{"formula": "wurtzite cadmium(II) selenide", "xc": "LAK", "Hill shear modulus [GPa]": 14.73, "VRH Young's modulus [GPa]": 40.15, "second-order elastic constant C11 [GPa]": 73.18, "second-order elastic constant C12 [GPa]": 41.65, "second-order elastic constant C13 [GPa]": 37.84, "lab value": "shear modulus 15.3 GPa, Young's modulus 42 GPa, C11 74.9 GPa (single crystal, 298 K), C12 46.09 GPa (single crystal, 298 K), C13 38.9 GPa"}
{"formula": "Al2As2GaP", "sg": "I-4m2", "xc": "GFN1-xTB (tight binding)", "Hill shear modulus [GPa]": 32.03, "VRH Young's modulus [GPa]": 82.55, "second-order elastic constant C11 [GPa]": 115.3, "second-order elastic constant C12 [GPa]": 30.50, "second-order elastic constant C13 [GPa]": 50.59, "second-order elastic constant C33 [GPa]": 91.28}
{"formula": "In2Ga3AlP6", "sg": "P3m1", "xc": "SevenNet-0+D3(BJ) (machine-learned potential)", "Hill shear modulus [GPa]": 26.52, "VRH Young's modulus [GPa]": 71.16, "second-order elastic constant C11 [GPa]": 109.7, "second-order elastic constant C12 [GPa]": 57.69, "second-order elastic constant C13 [GPa]": 51.90, "second-order elastic constant C33 [GPa]": 132.7}
{"formula": "Fe4LaLu", "sg": "F-43m", "xc": "PET-OMat-S (machine-learned potential)", "Hill shear modulus [GPa]": 34.49, "VRH Young's modulus [GPa]": 89.82, "second-order elastic constant C11 [GPa]": 114.7, "second-order elastic constant C12 [GPa]": 56.14, "second-order elastic constant C44 [GPa]": 38.49, "Hill-averaged Poisson ratio": 0.302}
{"formula": "Co3Cu2", "sg": "Immm", "xc": "MACE-MPA-0 (machine-learned potential)", "Hill shear modulus [GPa]": 76.23, "VRH Young's modulus [GPa]": 198.8}
{"formula": "CdHg2SeTe2", "sg": "P3m1", "xc": "r²SCAN", "Hill shear modulus [GPa]": 13.35, "VRH Young's modulus [GPa]": 36.26, "second-order elastic constant C11 [GPa]": 64.87, "second-order elastic constant C12 [GPa]": 33.51, "second-order elastic constant C13 [GPa]": 29.27, "second-order elastic constant C33 [GPa]": 68.93}
{"formula": "BiO3Ru", "sg": "R3c", "xc": "MACE-MPA-0 (machine-learned potential)", "Hill shear modulus [GPa]": 36.34, "VRH Young's modulus [GPa]": 99.26, "second-order elastic constant C11 [GPa]": 211.4, "second-order elastic constant C12 [GPa]": 155.1, "second-order elastic constant C13 [GPa]": 92.61, "second-order elastic constant C33 [GPa]": 116.0}
{"formula": "C2Co3Fe3Pb2", "sg": "Pmmm", "xc": "SevenNet-0 (machine-learned potential)", "Hill shear modulus [GPa]": 47.37, "VRH Young's modulus [GPa]": 127.8, "Hill-averaged Poisson ratio": 0.349, "isotropic aggregate VP [km/s]": 4.352, "vt (polycrystal) [km/s]": 2.096, "Debye temperature from elastic wave velocities [K]": 306.0}
{"formula": "ordered Hf0.4Zr0.2Ti0.4N", "sg": "R-3m", "xc": "MACE-MPA-0 (machine-learned potential)", "Hill shear modulus [GPa]": 133.8, "VRH Young's modulus [GPa]": 342.6, "second-order elastic constant C11 [GPa]": 436.1, "second-order elastic constant C12 [GPa]": 163.3, "second-order elastic constant C13 [GPa]": 181.8, "second-order elastic constant C33 [GPa]": 411.1}
{"formula": "SnGeSi14", "sg": "P-42m", "xc": "PBEsol", "Hill shear modulus [GPa]": 56.50, "VRH Young's modulus [GPa]": 139.4, "second-order elastic constant C11 [GPa]": 144.7, "second-order elastic constant C12 [GPa]": 58.69, "second-order elastic constant C13 [GPa]": 58.74}
{"formula": "CN2Ta2Ti", "sg": "Cm", "xc": "SevenNet-l3i5 (machine-learned potential)", "Hill shear modulus [GPa]": 104.0, "VRH Young's modulus [GPa]": 270.9}
{"formula": "Ge2TaTi", "sg": "Pmm2", "xc": "PET-OMAD-S (machine-learned potential)", "Hill shear modulus [GPa]": 64.99, "VRH Young's modulus [GPa]": 170.3}
{"formula": "Hf4N5Nb", "sg": "I4/mmm", "xc": "PET-OMat-S (machine-learned potential)", "Hill shear modulus [GPa]": 128.7, "VRH Young's modulus [GPa]": 331.7, "second-order elastic constant C11 [GPa]": 435.3, "second-order elastic constant C12 [GPa]": 228.5, "second-order elastic constant C13 [GPa]": 131.6, "second-order elastic constant C33 [GPa]": 500.4}
{"formula": "Hf2NbNiSi4", "sg": "Pm", "xc": "PET-OMat-S (machine-learned potential)", "Hill shear modulus [GPa]": 53.33, "VRH Young's modulus [GPa]": 140.2, "Hill-averaged Poisson ratio": 0.315, "isotropic aggregate VP [km/s]": 4.946, "vt (polycrystal) [km/s]": 2.572, "Debye temperature from elastic wave velocities [K]": 340.1}
{"formula": "elemental iron (Fe)", "sg": "Fm-3m", "xc": "SevenNet-0 (machine-learned potential)", "Hill shear modulus [GPa]": 53.97, "VRH Young's modulus [GPa]": 108.2, "second-order elastic constant C11 [GPa]": 48.54, "second-order elastic constant C12 [GPa]": 30.02, "second-order elastic constant C44 [GPa]": 138.7, "Hill-averaged Poisson ratio": 0.002, "lab value": "Fe (Im-3m): shear modulus 82.19 GPa (single crystal, resonant ultrasound at room temperature); Fe (bcc): Young's modulus 205 GPa (polycrystal, randomly oriented grains); Fe (α, bcc, Im-3m): Poisson's ratio 0.29"}
{"formula": "Ga2AlAs3", "sg": "I-4m2", "xc": "PET-MAD-S 1.6+D3(BJ) (machine-learned potential)", "Hill shear modulus [GPa]": 40.59, "VRH Young's modulus [GPa]": 101.4, "second-order elastic constant C11 [GPa]": 129.5, "second-order elastic constant C12 [GPa]": 23.21, "second-order elastic constant C13 [GPa]": 49.25, "second-order elastic constant C33 [GPa]": 103.8}